[MACE-MPA-0+D3(BJ) (machine-learned potential)] tetragonal CO2 (P42/mnm, tetragonal), P41212 before optimization (remark: doubtful: it relaxed to a cell whose proportions differ from the given one's by over 8%): volume = 17.1 Å³ per atom; vs measured: CO2 (Pa-3): volume 14.82 Å³/atom (150 K, diffraction)
[PET-OMat-S (machine-learned potential)] orthorhombic GaCd2CuTe4 (Pmn21, orthorhombic): ΔHf = -0.36 eV atom⁻¹
[EV93] trigonal Mg5PbSe4Te2 (P3m1, trigonal): harmonic mean of the directional hole effective masses = 0.593 m_0
[HSE] monoclinic GaAu2LaO4 (C2/m, monoclinic), same cell size and shape as LaAu2AlO4: theoretical minimum direct band gap = 2.233 eV
[DFT-LDA] monoclinic C5H5FBrN (P21/m, monoclinic), under 6 GPa: harmonic mean of the directional hole effective masses = 1.838 m_0
[GGA-PBEsol] Ta2Co2Al (P4/mbm), +1.5% biaxial strain in the (001) plane (remark: doubtful): E_strain = 4.714 meV atom⁻¹
[GGA-PBEsol] tetragonal Zn2Pd2Co2ZrHf (P-4m2, tetragonal): ΔHf = -0.43 eV atom⁻¹
[PET-OMAD-S (machine-learned potential)] orthorhombic Ta6V2HfC6 (Immm, orthorhombic), (010) in-plane biaxial strain of -3.6%: volume = 11.8 Å³ per atom
[GGA-PBEsol] Ti2ZrHfSe8, isolated sheet: work function φ = 5.33 eV
[HSE] Al2MgO4 spinel, -1.5% strain applied along the [111] axis (remark: doubtful: the k-mesh, or the interpolation on it, may be too coarse): optical absorption threshold at 10 per micron = 7.644 eV
[GGA-PBEsol] rhombohedral Al3GaMg2O8 (R3m, rhombohedral): bulk modulus = 188 GPa
[HSE] chalcopyrite SnZnAs2 (I-42d, tetragonal), +0.8% strain applied along the [110] axis: cell length a = 5.904 Å, unit cell dimension c = 11.73 Å, theoretical density = 5.423 g/cm^3, mean NN distance = 2.517 Å, d_min(Zn–first shell) = 2.484 Å, distance from Zn to its farthest first-shell neighbor = 2.491 Å; vs measured: unstrained SnZnAs2 (chalcopyrite, I-42d): a = 5.851, c = 11.704 Å (298 K), density 5.53 g/cm³ (pycnometric)
[GGA-PBEsol] Rb2Zn2PAs (P3m1) (remark: without LO-TO splitting): highest-frequency Γ mode without LO–TO splitting = 276 1/cm
[HSE] rhombohedral Sn2CdHg2S5 (R3m, rhombohedral): theoretical band gap = 0.00 eV
[HSE] monoclinic Cd4HgSeTe4 (Cm, monoclinic), under 4.5 GPa: volume = 31.1 Å³ per atom
[PET-OMat-S (machine-learned potential)] rhombohedral InGeSb (R3m, rhombohedral): softest optical mode frequency at q = 0 (negative if unstable) = 40.47 1/cm
[rVV10] C10H8N6 (P21), at 1.5 GPa (remark: doubtful): harmonic mean of the directional hole effective masses = 5.059 m_0
[r²SCAN] rhombohedral LiK5SbAs (R3m, rhombohedral): theoretical band gap = 0.98 eV
[r²SCAN] orthorhombic CuMoTi6 (Pmmm, orthorhombic): theoretical density = 5.763 g/cm^3, mean NN distance = 2.712 Å
[GGA-PBEsol] BaInVF6 (P312): magnetic moment per atom = 0.22 μB/atom
[PET-OMat-S (machine-learned potential)] α-Sn4Ir: elastic stiffness coefficient c44 = 41.19 GPa, Hill-averaged Poisson ratio = 0.308, aggregate compressional wave velocity VP = 3.513 km/s, polycrystalline transverse sound velocity = 1.850 km/s, Debye temperature (elastic) = 213.5 K; vs measured: Debye temperature 255 K (single crystal, calorimetric, low-temperature specific heat)
[r2SCAN+rVV10] trigonal Ti2TaSi3C6 (P3m1, trigonal) (remark: doubtful: it includes the strain energy of another functional's geometry): ΔHf = -0.14 eV atom⁻¹
[GGA-PBEsol] LaCdGa2Al4 (P4/mmm): bulk modulus = 72 GPa
[GGA-PBEsol] tetragonal CaH2 (P42/mnm, tetragonal): median of the energy distribution of optical transitions = 6.069 eV, ΔE relative to P63/mmc = 114.4 meV atom⁻¹